Calculated properties

Ca2SnTiO6 (No. 123) was studied in rigid-ion Morse (force field), where its volume equals 12.2 Å³/atom.

AlN (No. 194) was studied in GGA-PBE, where its shear modulus (Hill average) equals 176.1 GPa, its Young's modulus (Hill average) equals 424.6 GPa, its energy relative to the zinc blende structure equals 309.4 meV/atom, its Poisson's ratio (Hill average) equals 0.206 and its longitudinal speed of sound in a polycrystal equals 10.97 km/s. Measurements on AlN (P63mc) find a shear modulus of 130 GPa (polycrystal, ultrasonic), a Poisson's ratio of 0.25 (ceramic, 298 K) and a longitudinal speed of sound of 10.4 km/s. Measurements on AlN (phase not stated) find a Young's modulus of 320 GPa (298 K, sintered engineering ceramic, bending).

ZnBi2O6 (No. 31) (+2.4% uniaxial deformation along [010]) was studied in GGA-PBE, where its energy relative to the unstrained cell equals 1.535 meV/atom and its uniaxial stress, positive in tension equals 1.568 GPa.

Within r²SCAN, LuGe2 (Cmmm) (+1% biaxial strain in the (100) plane) is found to have a longest distance from Ge to its first shell of neighbours of 2.991 Å and a strain normal to the (100) plane of -0.571 %.

ZnCd2Hg3S3Te3 (No. 8) was studied in r2SCAN+rVV10, where its volume equals 28.8 Å³/atom.

ZrPtSe4 (No. 10) (external pressure of 8 GPa) was studied in DFT-LDA (remark: doubtful), where its density of states within about 0.2 eV of the Fermi level equals 0.161 states/eV per atom.

cubic Ag2O was studied in GGA-PBE, where its shear modulus (Hill average) equals 1.61 GPa, its Young's modulus (Hill average) equals 4.81 GPa, its elastic constant C11 equals 73.54 GPa, its elastic constant C12 equals 68.77 GPa and its elastic constant C44 equals 1.24 GPa.

Within SevenNet-0 (machine-learned potential), ScInAl2O6 (No. 146) is found to have a volume of 10.3 Å³/atom.

Within PBEsol+D3(BJ), a two-dimensional (2D) nanosheet of BiSbTe3 (strained -0.5% along both in-plane axes) is found to have an ionization energy of 4.94 eV.

CeO2 (No. 136) was studied in GGA-PBE, where its calculated smallest direct gap equals 1.994 eV. When CeO2 (cubic fluorite, Fm-3m) is measured, the smallest direct gap is 3.27 eV (powder, UV-vis absorption).

Within PET-OMat-S (machine-learned potential), CoCuAl2 (No. 123) is found to have a shear modulus (Hill average) of 66.29 GPa, a Young's modulus (Hill average) of 171.8 GPa, an elastic constant C11 of 192.7 GPa, an elastic constant C12 of 115.9 GPa, an elastic constant C13 of 120.9 GPa and an elastic constant C33 of 164.1 GPa.

Pt3TeO6 (No. 146) was studied in B3LYP, where its calculated band gap equals 0.70 eV.

Ni3Sn4 (No. 12) (-0.5% uniaxial deformation along [010]) was studied in PET-MAD-S 1.6 (machine-learned potential), where its energy relative to the unstrained cell equals 0.160 meV/atom and its uniaxial stress, positive in tension equals -0.551 GPa.

Within r²SCAN, Y4AsO4Cl (No. 10) (-1% uniaxial deformation along [010]) is found to have a calculated smallest direct gap of 1.500 eV.

Within GGA-PBEsol, PtNiGeSi (No. 6) is found to have a volume of 13.9 Å³/atom.

Within GGA-PBEsol, GeSc2Se2Te2 (No. 119) (external pressure of 1 GPa) is found to have a lattice constant a of 5.559 Å, a lattice constant c of 11.34 Å, a density of 5.454 g/cm³, a mean distance to the nearest neighbour of 2.757 Å, a shortest distance from Sc to its first shell of neighbours of 2.725 Å and a longest distance from Sc to its first shell of neighbours of 2.804 Å.

c-BN (under biaxial strain of +2% in the (001) plane) was studied in GFN1-xTB (tight binding) (remark: without LO-TO splitting), where its top optical phonon equals 984 cm-1. As measured, unstrained BN (zinc blende, F-43m) has a highest zone-centre phonon of 1055 cm⁻¹ (UV Raman).

ScSiGeNbO8 (No. 119) was studied in HSE06+D3(BJ), where its calculated band gap equals 4.87 eV.

Within r²SCAN, MnRhNiGe (F-43m) is found to have a density of states within about 0.2 eV of the Fermi level of 0.739 states/eV per atom, a mean Fermi velocity of 3.792 10⁵ m/s, a spin polarisation near the Fermi level of -45.18 % and a largest spin moment on one atom of 3.854 μB.

Sc2ZnSnO6 (P-6m2) was studied in GGA-PBEsol, where its volume equals 12.0 Å³/atom.

NiAs-type MoN (P63/mmc) (at 7.5 GPa) was studied in GGA-PBE, where its change in volume equals -2.045 %.

Within GGA-PBE, Hf9V3WP (No. 194) is found to have an energy of formation of -0.24 eV/atom.

L12 MnNi3 (No. 221) was studied in GGA-PBEsol, where its net moment equals 1.16 μB/atom. Experimentally, it has a saturation moment per atom of 1.1 μB (Cu3Au(L1_2) type, ordered, extrapolated to 0 K, highest reported value).

HfSSe (No. 11) (-0.8% uniaxial deformation along [001]) was studied in HSE, where its calculated band gap equals 1.20 eV.